Calculated properties

revTPSS run on CoTi3Cu4 (space group P4mm) finished: calculated bandgap = 0.00 eV
rev-vdW-DF2 run on PtCuAl (space group Imma, No. 74), pressurized to 2.5 GPa finished: calculated bandgap = 0.00 eV
hybrid DFT (HSE06) run on In4NAs2Sb (space group R3m, No. 160), -2% strain applied along the [0001] axis finished: calculated bandgap = 0.00 eV
GW (G₀W₀@r2SCAN) run on BaAl2ZrO6 (space group R32, No. 155) finished: calculated bandgap = 4.92 eV
hybrid DFT (HSE06) run on RbLiCrO4 (space group P63, No. 173) finished: calculated bandgap = 4.56 eV
rev-vdW-DF2 run on Sr2CoO2Cl2 (space group I4/mmm, No. 139) finished: calculated bandgap = 0.00 eV
GLLB-SC run on zincblende MgTe finished: calculated bandgap = 4.49 eV; vs experiment: band gap = 3.6 eV
AM05 run on NiAs-type PtSb finished: calculated bandgap = 0.00 eV; vs experiment: band gap = 0 eV (B8_1, a metal, no gap)
hybrid DFT (HSE06) run on In3NbP2Cl2 (space group Fmm2, No. 42) finished: calculated bandgap = 0.00 eV
hybrid DFT (HSE06) run on HfV3O6 (space group R-3, No. 148), -2.4% (0001) biaxial strain finished: calculated bandgap = 2.46 eV
HSE12 run on Pb4Se3Te (space group Cm, No. 8) (remark: doubtful: the cells may differ in a second way, such as a distortion that only some of them made, so their differences needn't come from the stated change) finished: calculated bandgap = 0.70 eV
BEEF-vdW run on Si4CSn3 (space group Cm), at 0.5 GPa finished: calculated bandgap = 0.00 eV
M08-SO run on Cu2Ga2STe3 (space group Pc), P1 order with 42% unlike pairs finished: calculated bandgap = 3.05 eV
hybrid DFT (HSE06) run on Zr3Bi2Sb (space group Cmcm, No. 63), -4.5% strain applied along the [010] axis finished: calculated bandgap = 0.00 eV
rev-vdW-DF2 run on alpha-O (space group C2/m), +2% uniaxial strain along [010], other dimensions held (remark: doubtful: a control may not isolate what it is meant to, or may not be quite as described) finished: calculated bandgap = 1.42 eV
PBEsol+SOC run on LuPb (space group I41/amd), on the lattice of UPb finished: calculated bandgap = 0.00 eV